Simulation summary

DFT-PBEsol gives IrAl3 [Pm-3m, #221] (remark: without LO-TO splitting) a highest Γ-point phonon frequency of 375 1/cm.

Measurements on SiRu (P213) find a band gap of 0.31 eV (activated resistivity). optB88-vdW gives CsCl-type SiRu [Pm-3m] a calculated band gap of 0.00 eV.

rigid-ion Morse (force field) predicts that MgZnO2 [P3m1] (-0.8% biaxial strain in the (0001) plane) has a ΔE vs. the undeformed cell of 0.770 meV per atom and an average of the two in-plane principal stresses (tension taken as positive) of -1.319 GPa.

MS2 gives ordered Sc2Se1.5Te1.5 [C2, #5] a calculated direct gap Eg,dir of 1.355 eV.

In experiments on BaTiO3 (tetragonal, P4mm), the formation enthalpy is -1641 kJ/mol. SCAN gives cubic BaTiO3 [Pm-3m, #221] (remark: doubtful: it includes the strain energy of another functional's geometry) a formation energy per atom of -3.44 eV atom⁻¹.

PBE+D3(BJ) predicts that Hf2SSe2Te [P3m1, #156] has a density of states N(E) averaged over approximately EF ± 0.2 eV of 0.196 states/eV per atom.

DFT-PBE gives delta-WN (remark: without LO-TO splitting) a highest Γ-point phonon frequency of 455 1/cm.

DFT-PBE gives RuNi3Si2 [P-3m1] a formation energy per atom of -0.49 eV atom⁻¹.

In experiments on Ca3SiO (Imma), the band gap is 0.87 eV (powder, diffuse reflectance). HSE06@PBE gives Ca3SiO [Imma, #74] a calculated direct gap Eg,dir of 0.807 eV.

HSE06@PBE predicts that Sr2HfSnO6 [P4/mbm, #127] has a calculated band gap of 4.27 eV.

In the lab, LaGa2 (P6/mmm) shows a volume of 23.71 Å³/atom (diffraction). SevenNet-0 (machine-learned potential) predicts that LaGa2 [P6/mmm, #191] has a volume of 24.1 Å³/atom.

DFT-PBEsol gives YCrAsS [P4/nmm] a volume of 19.8 Å³/atom.

DFT-PBE gives ordered Ta0.5Nb0.5W [P2/m, #10] (-1% uniaxial deformation along [100]) a calculated band gap of 0.00 eV.

HSE06@PBE gives HgZnPI [Pmm2, #25] a calculated direct gap Eg,dir of 2.090 eV.

DFT-PBE gives Er3Mn11C4 [Cmmm, #65] an a-axis length of 5.157 Å, a unit cell dimension b of 8.856 Å and a unit cell dimension c of 9.587 Å.

Experiment gives unstrained MnS (Fm-3m) a density of 4 g/cm³ (green form). DFT-PBE predicts that alpha-MnS ((001) biaxial strain, ε = +2.4%) (remark: not the ground state) has a theoretical density of 4.197 g/cm^3, a mean NN distance of 2.521 Å, a shortest Mn nearest-neighbour distance of 2.521 Å, a largest Mn–ligand distance in the first coordination shell of 2.613 Å and an ε⊥ (normal to the (001) plane) of -1.161 %.

When unstrained Th3Ge2 (P4/mbm) is measured, the volume is 26.51 Å³/atom (diffraction). DFT-r2SCAN gives Th3Ge2 [P4/mbm, #127] ((001) biaxial strain, ε = -1.5%) a volume of 26.2 Å³/atom.

PET-OMAD-S (machine-learned potential) predicts that ordered Ge1.5Si1.5N4 [Imm2, #44] (+2.25% uniaxial deformation along [100]) has a volume of 9.2 Å³/atom.

In experiments on KNbO3 (Amm2), the bulk modulus is 142 GPa (high-pressure X-ray diffraction). MACE-MPA-0 (machine-learned potential) gives rhombohedral KNbO3 (pressurized to 2 GPa) a bulk modulus K of 110 GPa.

r2SCAN+rVV10 gives a 2D form of ordered GeSe0.5Te0.5 (biaxially strained in plane by +2%) a mean NN distance of 2.612 Å, an out-of-plane distance between the outermost atoms of 8.737 Å, a shortest Te nearest-neighbour distance of 2.749 Å and a largest Te–ligand distance in the first coordination shell of 3.519 Å.

DFT-r2SCAN predicts that Ga2NAs [R3m, #160] has a theoretical density of 5.650 g/cm^3, a mean NN distance of 2.095 Å, an a-axis length of 3.595 Å, a unit cell dimension c of 17.99 Å and a minimum pair distance r_min around Ga sites of 1.951 Å.

When TaO2F (Pm-3m) at ambient pressure is measured, the optical gap is 4.1 eV (powder, diffuse reflectance). HSE06@PBE gives TaO2F [P42/mmc, #131] (pressurized to 3 GPa) a calculated direct gap Eg,dir of 4.394 eV.

MACE-MPA-0 (machine-learned potential) gives AgCu7O4 [R-3m, #166] (remark: doubtful: it relaxed to a cell whose proportions differ from the given one's by over 8%) an elastic tensor component C44 of 7.27 GPa, a polycrystalline Poisson's ratio ν (Hill average) of 0.459, an aggregate compressional wave velocity VP of 4.141 km s⁻¹, a S-wave velocity of the polycrystalline material of 1.142 km s⁻¹ and a Debye temperature from elastic constants of 161.7 K.

DFT-PBEsol gives HfSi2N4 [R3m] (-1% biaxial strain in the (11-20) plane) (remark: doubtful) a reciprocal of the direction-averaged inverse hole effective mass of 1.101 mₑ.